MS2 predicts that InGaO3 II has a calculated band gap E_g of 1.7 eV. In the lab, InGaO3 (β-Ga2O3 type, C2/m) shows a band gap of 3.3 eV (approximate).

revPBE predicts that EuZnGeS4 (Fddd, #70) has a calculated band gap E_g of 0.0 eV. When EuZnGeS4 (orthorhombic, Fdd2) is measured, the band gap is 2.26 eV (single crystal).

DD-RSH-CAM with spin-orbit coupling predicts that Pb3BiV3O12 (Cc, #9) (at the r2SCAN geometry) has a calculated band gap E_g of 4.4 eV.

r²SCANh predicts that Aurivillius-phase SrBi2Nb2O9 (Cmc21, #36) has a calculated band gap E_g of 3.6 eV. In the lab, SrBi2Nb2O9 (Cmc21) shows a band gap of 3.43 eV (powder, UV-visible absorption edge).

QSGW with the vertex gives Tl3AsSe3 (R3m, #160) (structure relaxed with r2SCAN+rVV10) a calculated band gap E_g of 1.5 eV. Experimentally, it has a band gap of 1.3 eV.

HSE06, corrected for spin-orbit coupling gives ThOSe (P4/nmm, #129) a calculated band gap E_g of 1.3 eV. In experiments on it, the band gap is 1.65 eV (single crystal, single-crystal optical absorption).

revPBE+D3 gives antifluorite Be2C a calculated band gap E_g of 1.2 eV.

HISS predicts that yellow InCl (structure relaxed with r2SCAN+rVV10) has a calculated band gap E_g of 2.8 eV.

DD-r²SCANH with spin-orbit coupling gives InP (structure relaxed with r2SCAN+rVV10) a calculated band gap E_g of 1.5 eV. Experiment gives it a band gap of 1.35 eV (300 K).

HSEsol gives rock-salt SrTe (Fm-3m) a calculated band gap E_g of 2.3 eV. Experiment gives it a smallest direct gap of 3.6 eV (optical spectroscopy).

evGW0 predicts that Na2CdSnS4 (C2, #5) (structure relaxed with r2SCAN+rVV10) has a calculated band gap E_g of 3.8 eV.

r²SCANh gives Nowotny–Juza LiCdP a calculated band gap E_g of 1.6 eV. As measured, LiCdP (F-43m) has a band gap of 1.3 eV (half-Heusler).

HSE06+D3 gives α-NaSbS2 a calculated band gap E_g of 1.1 eV. When it is measured, the band gap is 1.73 eV (monoclinic, powder, 300 K, UV-Vis diffuse reflectance).

HSE06, corrected for spin-orbit coupling gives Tl2O3 (Ia-3, #206) a calculated band gap E_g of 0.3 eV. Measurements on it find a band gap of 1.4 eV.

r²SCANh predicts that Ag3CuS2 (I41/amd, #141) (at the r2SCAN geometry) has a calculated band gap E_g of 1.0 eV. Measurements on it find an optical gap of 1.05 eV (jalpaite, I41/amd, optical reflectance).

B3LYP predicts that cubic CaZrO3 has a calculated band gap E_g of 5.2 eV.